1. monoclinic Na2Pb3S4 (No. 12): HSE06 calculated band gap 2.06 eV
2. rhombohedral MgMnO3 (No. 148): HSE06 calculated band gap 4.24 eV
3. CsYZnTe3 (Cmcm): an optimally tuned hybrid with spin-orbit coupling calculated band gap 2.43 eV
4. M-yttrium tantalate (No. 15): DD-RSH-CAM with spin-orbit coupling calculated band gap 6.95 eV; vs experimental value: optical gap 5.0 eV (single crystal, absorption edge from Tauc plots of polarized transmittance)
5. trigonal Bi3SeTe2 (No. 164): r²SCAN+rVV10 calculated band gap 0.00 eV
6. orthorhombic CuInS5Zn3 (No. 20): DD-r²SCANH with spin-orbit coupling calculated band gap 2.31 eV
7. Tl9HoTe6 (I4/m): r²SCAN+rVV10 (remark: 4f levels left out) calculated band gap 0.69 eV
8. tetragonal As4MgSn2Zn (No. 82): HSE06 with spin-orbit coupling calculated band gap 0.87 eV